Cd5S2Se2Te (R3m) by HISS -> calculated band gap 0.00 eV
Ba2HfTaO6 (Fm-3m) by r2SCAN meta-GGA -> formation enthalpy -3.38 eV per atom
Sn4Te3S2Se3 (Cm) by rVV10 -> formation enthalpy -0.24 eV per atom
cubic Cs2HfBr6 by HISS -> calculated minimum direct band gap 5.055 eV
Hf3ZrN2 (Amm2) by r2SCAN meta-GGA -> D(E) averaged from about 0.2 eV below to about 0.2 eV above EF 0.390 states/eV per atom
Ga2AlAs3 (I-4m2) by HSE06 hybrid DFT -> calculated minimum direct band gap 1.767 eV
Li2Ba2ZrSe3S2 (C2/m) by r2SCAN meta-GGA (remark: doubtful: the cell and its end members may not have kept one structure) -> formation energy referenced to the C2/m phases of Li2Ba2ZrS5 and Li2Ba2ZrSe5 15.12 meV/atom
IBrCl2 (P-1), under 4 GPa pressure by rVV10 -> atomic volume 26.7 Å^3/atom
tetradymite-type Sb2SeTe2 (R-3m), +4.5% shear strain between [1-100] and [0001] by r2SCAN+D3(BJ) -> lowest ω_opt(Γ) (< 0 if imaginary) 42.86 cm⁻¹
CuSn5 (Cmmm) by PET-OMat-S (machine-learned potential) -> G_Hill 7.64 GPa, polycrystalline Young's modulus (Hill) 21.83 GPa, νH 0.429, polycrystalline P-wave velocity 2.906 km s⁻¹, polycrystalline transverse sound velocity 1.027 km s⁻¹, Debye temperature from elastic constants 118.7 K
CuAlCl4 (I-4) by HSE06 hybrid DFT -> calculated band gap 4.64 eV; vs observed: CuAlCl4 (P-42c): optical gap 4.39 eV (powder, diffuse reflectance)
Ta2NbRh (P4/mmm) by r2SCAN meta-GGA -> formation enthalpy -0.29 eV per atom
Al5P4As (I-4m2) by r2SCAN meta-GGA (remark: without LO-TO splitting) -> highest phonon wavenumber at q = 0 (without LO–TO splitting) 479 cm⁻¹
BaZnTe2O7 (Ama2), at 2.5 GPa by DFT (PBEsol) -> lowest ω_opt(Γ) (< 0 if imaginary) 58.80 cm⁻¹, ε∞ (isotropic average) 4.503, direction-averaged n(0) 2.122
SiO2 (P-3m1) by vdW-DF3-opt2 (remark: without LO-TO splitting) -> highest phonon wavenumber at q = 0 (without LO–TO splitting) 828 cm⁻¹; vs observed: SiO2 (P42/mnm): highest zone-centre phonon 966.2 cm⁻¹ (Raman)
CdPbO3 (R-3), in the CdSnO3 lattice by r2SCAN meta-GGA (remark: doubtful) -> ε∞ (isotropic average) 5.512, direction-averaged n(0) 2.348